Calculated properties

We ran PET-OMAD-S (machine-learned potential) on CuAuBa2 [R3m] (uniaxially strained by -2.4% along [1-100]) and found that its volume is 37.5 Å³ per atom.
We ran r2SCAN on Na3LiSn2O6 [P1] (remark: doubtful) and found that its hole effective mass (harmonic mean over directions) is 2.779 m_e.
When GaIn5Sb6 [P3m1] is calculated with AM05, the calculated electronic band gap is 0.00 eV.
When LiAuZr [I4mm] (lattice fixed to that of ZrAuCu) is calculated with PBEsol, the average nearest-neighbor distance is 2.728 Å and the mean bond length between the Li site and its 10 nearest neighbours is 2.813 Å.
When GaAl4N5 [Imm2] is calculated with SCAN (remark: doubtful), the hole effective mass (harmonic mean over directions) is 0.892 m_e.
We ran LDA on FeCo2Ge [P4/mmm] and found that its magnetic moment is 1.25 μB/atom. Experiment gives FeCo2Ge (Fm-3m) a saturation moment per atom of 1.39 μB (at 4.2 or 5 K).
When LiLuC2O6 [R-3] (+2.4% uniaxial strain along [0001], other dimensions held) is calculated with r2SCAN, the ε(0) is 11.5.
We ran B1WC on AlGa3PSb3 [Cm] (-2% (010) biaxial strain) and found that its calculated electronic band gap is 0.65 eV.
We ran HSEsol on Ta3TiN4 [P-6m2] (lattice fixed to that of TiMo3N4) and found that its calculated electronic band gap is 0.00 eV.
We ran HSE06+D3(BJ) on Sn2PtPdS8 [P-1] (+2.4% (100) biaxial strain) and found that its lowest Γ-point phonon frequency excluding acoustic modes (imaginary reported as negative) is 76.94 cm⁻¹.
When Nb4V2Mo3 [P-3m1] is calculated with HSE06 (remark: doubtful: it includes the strain energy of another functional's geometry), the E_form is -0.06 eV/atom.
When orthorhombic ZnSiN2 (+0.5% (001) biaxial strain) is calculated with r²SCAN+D3(BJ), the volume is 10.2 Å³ per atom.
We ran PBEsol on InTa3 [P4/mmm] (+2.4% (100) biaxial strain) (remark: without LO-TO splitting) and found that its highest-frequency Γ mode without LO–TO splitting is 178 cm⁻¹.
When Sb2Se2Te [R-3m] (-1% uniaxial strain along [11-20]) is calculated with rVV10, the lowest Γ-point phonon frequency excluding acoustic modes (imaginary reported as negative) is 41.55 cm⁻¹.
When CaRuO4 [I41/a] (-1% biaxial strain in the (001) plane) is calculated with r2SCAN, the volume is 12.7 Å³ per atom.
We ran r2SCAN on PtNi3N [Pm-3m] and found that its volume is 10.7 Å³ per atom.
We ran HSE06 on TiLi3KS4 [P-43m] and found that its E_form is -1.48 eV/atom.
We ran WC on GaAlIr2 [Fm-3m] (lattice fixed to that of Ir2ZnGa) and found that its density of states within about 0.2 eV of the Fermi energy is 0.421 states/eV per atom and its Fermi-surface average of v_F is 3.675 10⁵ m/s.
We ran HSE06 on MoB [I4_1/amd] (+1.6% (100) biaxial strain) and found that its volume is 10.4 Å³ per atom. Experimentally, unstrained MoB (I41/amd) has a volume of 10.23 Å³/atom (diffraction).
We ran HSE06 on Zr3SiSe [Cmcm] (remark: without LO-TO splitting) and found that its highest-frequency Γ mode without LO–TO splitting is 359 cm⁻¹.
When AlGa2N3 [Imm2] is calculated with M06, the calculated direct band gap is 4.439 eV. Experiment gives AlGa2N3 (alloy, P63mc) a band gap of 4.09 eV (film, photoluminescence peak).
We ran vdW-DF3-opt1 on Cu8SeO3 [F-43m] (remark: doubtful: the cell and its end members may not have kept one structure) and found that its formation energy referenced to the Pn-3m phases of Cu2O and Cu2Se is 99.16 meV per atom.
When NaSe [P6_3/mmc] is calculated with PBEsol, the volume is 24.8 Å³ per atom.
We ran optB88-vdW on ZnCa2O3 [C2/m] (remark: doubtful: it includes the strain energy of another functional's geometry) and found that its E_form is -2.72 eV/atom.